Calculated properties

When Ta$_{2}$NbW$_{3}$ (space group #65) is calculated with r2SCAN meta-GGA, the volume is 16.8 Å³ per atom.
When Ca$_{2}$RuPtN (space group #123) is calculated with r2SCAN meta-GGA, the volume is 17.9 Å³ per atom.
When Ag2NiFeF7 (space group Imma) is calculated with r2SCAN+U, the volume is 13.2 Å³ per atom.
When Cs$_{2}$Sc$_{2}$Sb$_{2}$O$_{7}$ (space group #164) is calculated with r2SCAN meta-GGA, the volume is 22.7 Å³ per atom.
We ran r2SCAN+U on iron(II) selenate (FeSeO$_{4}$) (space group #31) and found that its volume is 12.2 Å³ per atom.
When Pt$_{2}$Ga (space group #62) is calculated with r2SCAN meta-GGA, the volume is 14.9 Å³ per atom. As measured, Pt2Ga (Pmma) has a volume of 14.74 Å³/atom (diffraction).
We ran r2SCAN meta-GGA on Y$_{3}$Pt$_{2}$AgIn$_{3}$ (space group #189) and found that its volume is 22.0 Å³ per atom.
When NiPtAl$_{2}$ (space group #123) is calculated with r2SCAN meta-GGA, the volume is 13.1 Å³ per atom.
When Rb$_{2}$PtF$_{8}$ (space group #12) is calculated with r2SCAN meta-GGA, the volume is 20.2 Å³ per atom.
When K$_{2}$CdFeO$_{4}$ (space group #82) is calculated with r2SCAN+U, the volume is 16.1 Å³ per atom.
When Ag5Au5Ga2 (space group C2/m) is calculated with r2SCAN meta-GGA, the volume is 17.4 Å³ per atom.
When C11H8IN3O2 (space group P-1) is calculated with r2SCAN+rVV10, the volume is 11.3 Å³ per atom.
We ran r2SCAN meta-GGA on NbAsO$_{4}$ (space group #52) and found that its volume is 13.4 Å³ per atom.
When Na3Ce3InS8 (space group R-3m) is calculated with r2SCAN+rVV10, the volume is 24.7 Å³ per atom.
When CeNdS3 (space group Pnma) is calculated with r2SCAN meta-GGA, the volume is 24.1 Å³ per atom.
We ran r2SCAN+rVV10 on Ra$_{3}$Si$_{4}$P$_{6}$ (space group #11) and found that its volume is 25.1 Å³ per atom.